DFT results

Crystal & Space group & Method & Result & experimental value \\
\hline
tetragonal cesium tetrafluoroaluminate & P4/mmm & DFT (r2SCAN) & volume 15.0 Å³/atom & CsAlF4 (P-62m): volume 16.12 Å³/atom (diffraction) \\
rhombohedral FeCrO$_3$ & R3c & r2SCAN+U & maximum local magnetic moment 3.89 μ_B; magnetic polarization J 0.00 T; FM stabilisation energy against the most favourable competing order -140 meV per magnetic atom & - \\
rhombohedral Ni$_4$Al$_3$ & R$\bar{3}$ & DFT (r2SCAN) & magnetic moment 0.00 μ_B/atom & - \\
hexagonal K$_3$TeBr$_2$ & P$\bar{6}$2m & DFT (PBE) & volume 40.7 Å³/atom & - \\
monoclinic PbB$_{26}$O$_{40}$ & C2 & hybrid DFT (HSE06) & heat of formation -2.43 eV/atom & - \\
Sr3CdO4 & Pm-3m & DFT (r2SCAN) & magnetic moment 0.00 μ_B/atom & - \\
monoclinic NiRh$_2$Se$_4$ & C2/m & DFT (r2SCAN) & Se p character at E$_F$ 48 % & - \\
monoclinic MnAlO$_2$(OH)$_2$ & Pm & DFT (r2SCAN) & ρ 3.61 g/cm^3; atomization energy per atom 4.90 eV/atom & - \\
orthorhombic Au$_2$ReBr$_2$Cl$_4$ & P2$_1$2$_1$2 & r2SCAN+rVV10 & magnetic moment 0.00 μ_B/atom & - \\
monoclinic KCuMnF$_6$ & C2/c & DFT (r2SCAN) & heat of formation -2.58 eV/atom & - \\
Rb2HgTeO4 & P4/mmm & hybrid DFT (HSE06) & theoretical bandgap 2.31 eV & - \\
rhombohedral NiAuF$_6$ & R$\bar{3}$ & PBE+U & magnetic moment 0.12 μ_B/atom & - \\
monoclinic sodium hexafluoromanganate(III) & P2$_1$/c & r2SCAN+U+rVV10 & ρ 3.25 g/cm^3; signed distance to the hull of all other phases (positive above) -5 meV/atom & - \\
trigonal Mg$_4$Sb$_2$O$_9$ & P$\bar{3}$c1 & hybrid DFT (HSE06) & theoretical lowest direct bandgap 4.85 eV & - \\
triclinic K$_2$P$_4$S$_{11}$ & P1 & DD-r2SCANH & theoretical bandgap 3.77 eV & - \\
triclinic LiAl(AsO$_4$)F & P$\bar{1}$ & DFT (r2SCAN) & ρ 3.82 g/cm^3; signed distance to the hull of all other phases (positive above) -30 meV/atom; atomization energy per atom 5.00 eV/atom & - \\
SrCuBSe3 & Cmcm & hybrid DFT (HSE06) & theoretical bandgap 2.30 eV & - \\
monoclinic La$_4$ReI$_5$ & C2/m & DFT (r2SCAN) & heat of formation -1.27 eV/atom & - \\
tetragonal ScGa & I4$_1$/amd & DFT (PBE) & heat of formation -0.60 eV/atom & - \\
LaSiP3 & P21 & DFT (r2SCAN) & ρ 3.90 g/cm^3; signed distance to the hull of all other phases (positive above) -21 meV/atom; atomization energy per atom 4.62 eV/atom & - \\
vacancy-ordered double perovskite cesium hafnium iodide & - & r2SCAN+rVV10 & mean sound velocity (Debye average) 1.34 km s⁻¹; highest acoustic velocity v$_{max}$ over all propagation directions 2.32 km s⁻¹; lowest elastic wave velocity along any direction 0.98 km s⁻¹; characteristic acoustic impedance of the polycrystalline material 11.2 MRayl; κ$_{min}$ (Cahill, 300 K) 0.21 W/mK & - \\
tetragonal BaLa$_2$SBr$_4$ & I4/mcm & HSE06+D3 & theoretical lowest direct bandgap 0.35 eV; ρ 5.77 g/cm^3 & - \\
Lu2Co17 & R-3m & DFT (r2SCAN) & ρ 9.60 g/cm^3; signed distance to the hull of all other phases (positive above) -5 meV/atom; atomization energy per atom 4.77 eV/atom; DOS(E$_F$) 0.84 per eV per atom & Lu2Co17 (Th2Ni17 type, P63/mmc): density 9.29 g/cm³ (X-ray density) \\
ilmenite NiTiO3 & R-3 & r2SCAN+U & heat of formation -2.48 eV/atom & formation enthalpy -1202 kJ/mol (298 K, Kubaschewski's thermochemical tables) \\